Calculated properties

Within r2SCAN, Sc4Si in Fm-3m is found to have a magnetic moment per atom of 0.64 Bohr magnetons per atom. Within r2SCAN+rVV10, tetragonal ordered Cs0.5Li0.5MnP in P4/nmm, tetragonal is found to have a magnetic moment per atom of 0.00 Bohr magnetons per atom. monoclinic FeWCl6 in Cm, monoclinic was studied in r2SCAN+U+rVV10, where its density equals 3.82 g/cm^3 and its formation energy ΔEcp relative to the most competing phases equals 66 meV per atom. triclinic FeNb5O14 in P-1, triclinic was studied in r2SCAN, where its density equals 4.54 g/cm^3, its formation energy ΔEcp relative to the most competing phases equals 43 meV per atom and its energy of cohesion equals 6.53 eV/atom. Within r2SCAN+rVV10, tetragonal SnMoO5 in I-4m2, tetragonal is found to have an E_f of -1.91 eV/atom. orthorhombic La2WO5(O2) in P212121, orthorhombic was studied in r2SCAN+rVV10, where its V/N equals 12.7 Å3/atom. Within r2SCAN+rVV10, orthorhombic SiP in Cmc21 is found to have a magnetic moment per atom of 0.00 Bohr magnetons per atom. monoclinic HfW2O6 in P21/c, monoclinic was studied in r2SCAN, where its E_f equals -2.65 eV/atom. Within r2SCAN+rVV10, rhombohedral ordered In0.5Al0.5Te in R3m, rhombohedral is found to have a V/N of 33.2 Å3/atom. BaYCuO3 in Pnma was studied in r2SCAN, where its density equals 5.26 g/cm^3, its formation energy ΔEcp relative to the most competing phases equals 58 meV per atom and its energy of cohesion equals 5.75 eV/atom. Within HSE06, hexagonal SrPtAs in P63/mmc, hexagonal is found to have a computed band gap of 0.00 eV. As measured, it has a band gap of 0 eV (a metal, no gap). triclinic FeMoO3 in P-1, triclinic was studied in r2SCAN+U, where its bulk modulus equals 153 GPa. Within r2SCAN, triclinic Co4Sn5 in P-1, triclinic is found to have a V/N of 24.7 Å3/atom. Within r2SCAN, Sc3N in C2/m is found to have an E_f of -1.08 eV/atom. rhombohedral CoFeScO4 in R3m, rhombohedral was studied in r2SCAN+U, where its E_f equals -2.35 eV/atom. Within r2SCAN, the (116) surface plane of tetragonal Ta5Re2Os8Al5 in I4/mmm, tetragonal is found to have a surface energy of 3.36 J/m2. Within r2SCAN, Na2Si in Fd-3m is found to have a magnetic moment per atom of 0.00 Bohr magnetons per atom. Within r2SCAN, Nb5B3 in P2/m is found to have a V/N of 13.1 Å3/atom. Within r2SCAN+rVV10, BeNiHfS4 in P3m1 is found to have a magnetic moment per atom of 0.01 Bohr magnetons per atom. Within r2SCAN+rVV10, hexagonal Nb3MnP4 in P-6m2, hexagonal (remark: the magnetic order is undecided) is found to have a maximum local moment m_max of 3.34 μB, a magnetisation μ0M of 0.34 T, an absolute DOS spin polarization at EF of 12 % and a lowest energy among non-FM spin configurations, referenced to FM of 0.0 meV per magnetic atom. hexagonal Al5C3N in P63mc, hexagonal was studied in HSE06, where its computed band gap equals 1.62 eV. Experiment gives Al5C3N (alloy, P63/mmc) a band gap of 2.2 eV. Within r2SCAN+U, tetragonal Cu3Fe8AlO16 in P-4m2, tetragonal is found to have a bulk modulus of 177 GPa. Within r2SCAN+rVV10, Fe2NbSb in Pmn21 (remark: the magnetic order is undecided) is found to have a magnetic moment per atom of 0.00 Bohr magnetons per atom. Within r2SCAN, rhombohedral Mg5Si in R-3m, rhombohedral is found to have a magnetic moment per atom of 0.00 Bohr magnetons per atom. triclinic Cu3InO3 in P-1, triclinic was studied in r2SCAN, where its V/N equals 12.3 Å3/atom. Within r2SCAN+rVV10, Al3CO2 in P1 is found to have a V/N of 10.3 Å3/atom. Within r2SCAN, tetragonal rubidium tetrahydridoborate in P42/nmc, tetragonal is found to have a bulk modulus of 15 GPa. In experiments on RbBH4 (Fm-3m), the bulk modulus is 14.5 GPa. orthorhombic Bi2MoO5 in Cmmm, orthorhombic was studied in r2SCAN+rVV10, where its density equals 7.45 g/cm^3, its formation energy ΔEcp relative to the most competing phases equals 229 meV per atom, its energy of cohesion equals 4.66 eV/atom and its DOS at EF equals 0.16 per eV per atom. Within r2SCAN+D4, monoclinic dibismuth triselenide in C2/m, monoclinic is found to have a computed band gap of 1.17 eV. In experiments on Bi2Se3 (tetradymite, R-3m), the band gap is 0.27 eV (298 K). Within r2SCAN0, cubic BaV2F12 in Fd-3, cubic is found to have a V/N of 35.2 Å3/atom. Within r2SCAN, tetragonal thulium(II) telluride in I41md, tetragonal is found to have a density of 8.78 g/cm^3, a formation energy ΔEcp relative to the most competing phases of 16 meV per atom and a DOS at EF of 0.34 per eV per atom. The (101) surface plane of orthorhombic Sr2RhO5 in P212121, orthorhombic was studied in r2SCAN, where its surface energy equals 0.69 J/m2.